{"compound": "SrYPd2(001) surface", "space_group": "P2_1/m", "method": "r2SCAN+rVV10", "WF [eV]": 2.20}
{"compound": "Co2MnAl", "space_group": "Fm-3m", "method": "r2SCAN meta-GGA", "E_f [eV per atom]": -0.36, "expt.": "Co2MnAl (alloy, Pm-3m): formation enthalpy = -110.4 kJ/mol (298 K, high-temperature direct synthesis calorimetry)"}
{"compound": "ScV2Al20", "space_group": "Fd-3m", "method": "r2SCAN meta-GGA", "density [g/cm³]": 3.10, "energy above the convex hull of competing phases [meV atom⁻¹]": 17, "E_coh per atom [eV per atom]": 3.89, "density of states at the Fermi energy [per eV per atom]": 0.33}
{"compound": "Mg2TeO5", "space_group": "Cmcm", "method": "r2SCAN meta-GGA", "magnetic moment [Bohr magnetons per atom]": 0.00}
{"compound": "Cu4AuZn", "space_group": "P21/m", "method": "r2SCAN meta-GGA", "E_f [eV per atom]": -0.07}
{"compound": "In4SbAs3", "space_group": "P-43m", "method": "DFT (PBEsol)", "density [g/cm³]": 5.62, "energy above the convex hull of competing phases [meV atom⁻¹]": 17, "density of states at the Fermi energy [per eV per atom]": 0.00}
{"compound": "Ba3Co10O17(0001) surface", "space_group": "R-3m", "method": "RPBE", "DFT-RPBE adsorption energy E_ads of H [eV]": -0.55, "ΔE_CH3* (RPBE) [eV]": 0.86, "RPBE-calculated ΔE_ads(H) − ΔE_ads(CH3) [eV]": -1.41}
{"compound": "Zr18H", "space_group": "R-3m", "method": "r2SCAN meta-GGA", "E_f [eV per atom]": -0.01}
{"compound": "Hf5TiN5", "space_group": "C2/m", "method": "r2SCAN meta-GGA", "magnetic moment [Bohr magnetons per atom]": 0.00}
{"compound": "Ba4O3H2", "space_group": "Cmce", "method": "r2SCAN meta-GGA", "density [g/cm³]": 5.25, "energy above the convex hull of competing phases [meV atom⁻¹]": 32, "E_coh per atom [eV per atom]": 4.39}
{"compound": "PbZr4S8(0001) surface", "space_group": "R-3m", "method": "r2SCAN+rVV10", "WF [eV]": 3.61}
{"compound": "Ag4TeSe5", "space_group": "P1", "method": "r2SCAN meta-GGA", "calculated bandgap [eV]": 0.67}